DFT results

| Crystal | Symmetry | System | Theory | Remark | Result | experimental value |
|---|---|---|---|---|---|---|
| Zr2Ta | No. 65 | - | PET-OMat-S (machine-learned potential) | - | wavenumber of the lowest-lying optical phonon at the Brillouin zone centre (negative if imaginary) -47.90 cm^-1 | - |
| In3Rh2 | No. 164 | -2.4% uniaxial strain along [0001] | DFT (LDA) | - | mean atomic volume 18.2 Å^3/atom | - |
| Pb2FeNaO6 | No. 146 | - | DFT (PBEsol) | doubtful | mean atomic volume 12.5 Å^3/atom | - |
| LaAuZn | P-6m2 | - | WC | - | mean density of states in a window of roughly ±0.2 eV centred on EF 0.675 states/eV per atom; Fermi-surface average of vF 4.580 10⁵ m/s | - |
| D019 Co3W | No. 194 | +3% biaxial strain in the (10-10) plane | EAM (force field) | - | mean atomic volume 12.5 Å^3/atom | unstrained Co3W (P63/mmc): volume 11.69 Å³/atom (diffraction) |
| MgAgAsO4 | Cmcm | - | RPA@r²SCAN | - | formation enthalpy -1.73 eV atom⁻¹ | - |
| body-centered cubic Nb | - | -2% biaxial strain in the (001) plane | vdW-DF-cx | - | mean density of states in a window of roughly ±0.2 eV centred on EF 1.495 states/eV per atom; Fermi-surface average of vF 5.649 10⁵ m/s; strain energy 11.69 meV per atom; average in-plane stress (σxx + σyy)/2 (tensile > 0) -5.840 GPa | - |
| Cu3Pt2 | No. 12 | - | hybrid DFT (HSE06) | - | wavenumber of the lowest-lying optical phonon at the Brillouin zone centre (negative if imaginary) 101.5 cm^-1 | - |
| SnGa4Sb2S | No. 121 | - | DFT (PBEsol) | - | Hill-averaged shear modulus GH 28.69 GPa; modulus of elasticity (Hill average) 72.41 GPa; elastic tensor component C11 77.25 GPa; elastic tensor component C12 38.78 GPa; elastic tensor component C13 37.22 GPa; elastic tensor component C33 75.46 GPa | - |
| InSiTe3 | No. 162 | +0.8% biaxial strain in the (0001) plane | HSE06+D3 | - | lattice strain Δd/d0 of the (0001) planes -0.659 % | - |
| Mg2SiO4 | No. 36 | at 5 GPa | hybrid DFT (HSE06) | - | theoretical min. direct gap 7.074 eV | Mg2SiO4 (forsterite, Pnma) at ambient pressure: band gap 7.8 eV |
| wurtzite AlN | No. 186 | -2.4% biaxial strain in the (10-10) plane | hybrid DFT (HSE06) | - | theoretical min. direct gap 5.812 eV | unstrained AlN (adamantine, P63mc): band gap 6.2 eV (300 K) |
| RuLi3 | No. 194 | - | PBEsol+SOC | - | magnetization M 0.16 μ_B/atom | - |
| SnSc2Se | No. 166 | - | optB88-vdW | doubtful: it relaxed to a cell whose proportions differ from the given one's by over 8% | mean atomic volume 23.2 Å^3/atom | - |
| Ba2SiSe4 | No. 11 | - | r²SCAN+D3(BJ)-ATM | - | mean electronic dielectric constant ε∞ 5.141; directionally averaged long-wavelength refractive index 2.267 | - |
| Cu4NiCa | No. 187 | - | DFT (LDA) | doubtful: it includes the strain energy of another functional's geometry | formation enthalpy -0.10 eV atom⁻¹ | - |
| TiAg3KSe4 | No. 215 | - | DFT (r2SCAN) | - | formation enthalpy -0.80 eV atom⁻¹ | - |
| In3Ga2P4Sb | Cm | +0.75% shear strain between [100] and [010] | DFT (LDA) | - | theoretical min. direct gap 0.390 eV | - |
| Ga2InBSb3P | No. 8 | - | r²SCAN+SOC | - | theoretical band gap Eg 0.00 eV | - |
| ordered HgS0.875Se0.125 | No. 156 | - | Stillinger-Weber (force field) | - | bulk modulus B0 66 GPa | - |
| Al2GaInN4 | No. 111 | - | DFT (r2SCAN) | - | theoretical min. direct gap 2.381 eV | - |
| NbTaN | No. 129 | - | PET-OMAD-S (machine-learned potential) | - | Hill-averaged shear modulus GH 95.10 GPa; modulus of elasticity (Hill average) 250.9 GPa; elastic tensor component C11 365.9 GPa; elastic tensor component C12 230.9 GPa; elastic tensor component C13 141.5 GPa; elastic tensor component C33 340.2 GPa | - |
| BaSrSi | F-43m | - | PET-OMAD-S (machine-learned potential) | - | Hill-averaged shear modulus GH 8.82 GPa; modulus of elasticity (Hill average) 23.37 GPa; elastic tensor component C11 50.66 GPa; elastic tensor component C12 7.96 GPa; elastic tensor component C44 4.41 GPa; Hill-averaged Poisson ratio 0.325 | - |
| ZnMgSi2Sb2P2 | No. 5 | - | hybrid DFT (HSE06) | - | mean atomic volume 24.0 Å^3/atom | - |